Calculated properties

1. rhombohedral Ru$_4$PbSi$_3$ (space group R3): PET-OMAD-S (machine-learned potential) V/N 14.4 Å³ per atom
2. tetragonal ScZnGaC$_2$ (space group P$\bar{4}$m2): GGA-PBEsol V/N 13.7 Å³ per atom
3. monoclinic PdNi$_3$GeSi$_3$ (space group Pm), +1% isotropic strain within the (100) plane: r²SCAN V/N 13.2 Å³ per atom
4. tetragonal MgTa$_2$O$_6$ (space group P4$_2$/mnm): GGA-PBEsol V/N 11.4 Å³ per atom; vs measured: volume 11.38 Å³/atom (diffraction)
5. orthorhombic CrVO$_2$S$_2$ (space group Cmmm): GGA-PBE V/N 13.2 Å³ per atom
6. monoclinic cesium hydrogen sulfate: PET-OMAD-S (machine-learned potential) V/N 16.3 Å³ per atom; vs measured: volume 16.31 Å³/atom (diffraction)
7. rhombohedral Cd$_4$ZnSe$_4$Te (space group R3m), uniaxially strained by +1% along [0001]: MACE-MPA-0+D3(BJ) (machine-learned potential) V/N 28.9 Å³ per atom
8. stannite Cu$_2$ZnGeSe$_4$ (space group I$\bar{4}$2m), at a pressure of 2 GPa: PET-MAD-S 1.6 (machine-learned potential) V/N 21.2 Å³ per atom; vs measured: Cu2ZnGeSe4 (I-42m) at ambient pressure: volume 21.73 Å³/atom (diffraction)
9. GaAl3As4 (space group Amm2): GGA-PBE V/N 23.8 Å³ per atom
10. In5PAs4 (space group Cm): MACE-MPA-0 (machine-learned potential) V/N 29.0 Å³ per atom
11. CaHfFe4 (space group F-43m): MACE-MPA-0 (machine-learned potential) V/N 15.2 Å³ per atom
12. trigonal Ru$_3$PtNi$_3$Ge$_4$ (space group P3m1), -1.5% isotropic strain within the (0001) plane: GGA-PBEsol V/N 13.5 Å³ per atom
13. B1 MgS: MACE-MPA-0 (machine-learned potential) V/N 17.7 Å³ per atom; vs measured: volume 17.61 Å³/atom (diffraction)
14. AlB3N4 (space group Imm2), at 2 GPa: GFN1-xTB (tight binding) V/N 10.2 Å³ per atom
15. orthorhombic HfTi$_3$O$_8$ (space group C222), -1% isotropic strain within the (001) plane: GGA-PBEsol V/N 11.9 Å³ per atom
16. rhombohedral SbAlP$_2$ (space group R3m): GGA-PBE V/N 26.8 Å³ per atom
17. monoclinic Fe$_3$Pt$_6$Ni$_2$Ag (space group C2/m): SevenNet-0 (machine-learned potential) V/N 14.2 Å³ per atom
18. tetragonal NaMnBi (space group P4/nmm): PET-OMat-S (machine-learned potential) V/N 27.1 Å³ per atom
19. tetragonal Ba$_2$ZrSnO$_6$ (space group P4/mmm), -1.2% isotropic strain within the (110) plane: rigid-ion Morse (force field) V/N 14.2 Å³ per atom
20. L12 ScGa3 (space group Pm-3m): PET-OMat-S (machine-learned potential) V/N 17.5 Å³ per atom; vs measured: volume 17.17 Å³/atom (diffraction)
21. rhombohedral ScInO$_3$ (space group R3c), -2% isotropic strain within the (0001) plane: PET-OMAD-S (machine-learned potential) V/N 12.0 Å³ per atom
22. cubic Ba$_2$ZrTiO$_6$ (space group Fm$\bar{3}$m), uniaxially strained by +1% along [110]: GGA-PBEsol V/N 13.6 Å³ per atom
23. hexagonal NiPtAu$_2$ (space group P$\bar{6}$m2): MACE-MPA-0 (machine-learned potential) V/N 15.8 Å³ per atom
24. monoclinic In$_2$GaPAs$_2$ (space group Cm): SevenNet-l3i5 (machine-learned potential) V/N 26.6 Å³ per atom